DFT results

Compound & Space group & Case & expt. & Method & Result \\
\hline
FePt$_{3}$ & P4/mmm & +2.25% biaxial strain in the (001) plane & unstrained FePt3 (isoferroplatinum, Pm-3m): density = 18.41 g/cm³ (calculated from X-ray cell) & DFT (PBEsol) & lattice parameter a 3.960 Å; cell length c 3.723 Å; mass per unit volume 18.23 g/cm3; average distance from each atom to its closest neighbor 2.718 Å; minimum distance from Pt to its nearest neighbors 2.718 Å; maximum first-shell Pt–neighbour separation r$_{max}$ 2.800 Å \\
Nb$_{4}$As$_{3}$P & C2 & -0.8% biaxial strain in the (010) plane & - & DFT (r2SCAN) & lattice parameter a 4.809 Å; lattice constant b 11.76 Å; cell length c 4.811 Å; mass per unit volume 7.659 g/cm3; average distance from each atom to its closest neighbor 2.577 Å; minimum distance from Nb to its nearest neighbors 2.559 Å \\
GeSiO4 & P312 & - & - & DFT (r2SCAN) & lattice parameter a 5.078 Å; cell length c 8.888 Å; mass per unit volume 2.756 g/cm3; average distance from each atom to its closest neighbor 1.640 Å \\
IrO2 & P42/mnm & - & a = 4.499, c = 3.153 Å (rutile, 300 K, synchrotron powder XRD), density = 11.72 g/cm³ (tetragonal) & DFT (PBE) & lattice parameter a 4.524 Å; cell length c 3.177 Å; mass per unit volume 11.45 g/cm3; average distance from each atom to its closest neighbor 1.973 Å \\